| Formula | Method | Cell volume per atom [Å^3/atom] | expt. |
|---|---|---|---|
| 3C-GaP | r2SCAN+D3(BJ) | 20 | volume 20.24 Å³/atom (diffraction) |